Lattice constant a: calculated and measured

### CsLuS2 (P63/mmc)
| source | value | notes |
|---|---|---|
| PBEsol | 3.949 Å | calculated |
| r2SCAN | 3.997 Å | calculated |
| experiment | 3.98 Å | - |

### K6Co2O5 (P42/mnm)
| source | value | notes |
|---|---|---|
| PBE+U | 6.647 Å | calculated |
| experiment | 6.612 Å | 293 K, diffraction |

### CrGe (P213)
| source | value | notes |
|---|---|---|
| r2SCAN | 4.809 Å | calculated |
| experiment | 4.796 Å | single crystal, powder X-ray diffraction |
| experiment | 4.8 Å | FeSi type (B20) |

### cubic Rb2SiF6
| source | value | notes |
|---|---|---|
| PBE | 8.638 Å | calculated |
| HSE06 | 8.53 Å | calculated |
| experiment | 8.47 Å | J1_1 (K2PtCl6 type), diffraction |
| experiment | 8.45 Å | K2PtCl6 type |
| experiment | 8.392 Å | single crystal, 100 K, single-crystal X-ray diffraction |
| experiment | 8.44 Å | powder, Debye-Scherrer X-ray diffraction |

### zinc-blende BP (F-43m)
| source | value | notes |
|---|---|---|
| PBEsol | 4.521 Å | calculated |
| HSE06 | 4.524 Å | calculated |
| PBE | 4.547 Å | calculated |
| r2SCAN | 4.532 Å | calculated |
| PBE0 | 4.524 Å | calculated |
| experiment | 4.54 Å | cubic |
| experiment | 4.538 Å | zincblende, 298 K |
| experiment | 4.538 Å | zinc blende, single crystal, 100 K, single-crystal XRD |
| experiment | 4.54 Å | zinc blende, single crystal, 300 K, single-crystal XRD |

### ErAl2 (Fd-3m)
| source | value | notes |
|---|---|---|
| PBEsol | 7.792 Å | calculated |
| PBE | 7.878 Å | calculated |
| experiment | 7.79 Å | - |

### PbFCl-type NdSeF
| source | value | notes |
|---|---|---|
| PBEsol | 3.992 Å | calculated |
| experiment | 4.02 Å | PbFCl type |

### Al (Fm-3m)
| source | value | notes |
|---|---|---|
| BLYP | 4.113 Å | calculated |
| vdW-DF3-opt2 | 4.033 Å | calculated |
| r2SCAN | 3.989 Å | calculated |
| PBE | 4.04 Å | calculated |
| LDA | 3.986 Å | calculated |
| experiment | 4.05 Å | 99.5% purity |
| experiment | 4.04 Å | - |

### TiMn2 Laves phase
| source | value | notes |
|---|---|---|
| r2SCAN | 4.985 Å | calculated |
| PBE | 4.73 Å | calculated |
| PBEsol | 4.674 Å | calculated |
| vdW-DF3-opt2 | 4.691 Å | calculated |
| LDA | 4.625 Å | calculated |
| experiment | 4.825 Å | C14 |
| experiment | 4.831 Å | MgZn2 type, X-ray diffraction |
| experiment | 4.81 Å | MgZn2 type (C14) |

### Eu4Bi2O (I4/mmm)
| source | value | notes |
|---|---|---|
| PBEsol | 4.82 Å | calculated |
| experiment | 4.954 Å | - |

### BaMg2Ge2 (I4/mmm)
| source | value | notes |
|---|---|---|
| r2SCAN | 4.665 Å | calculated |
| PBEsol | 4.623 Å | calculated |
| experiment | 4.67 Å | diffraction |

### RhF3 (R-3c)
| source | value | notes |
|---|---|---|
| PBE | 4.998 Å | calculated |
| PBEsol | 4.879 Å | calculated |
| r2SCAN | 4.879 Å | calculated |
| experiment | 4.87 Å | - |
| experiment | 4.873 Å | RhF3 type |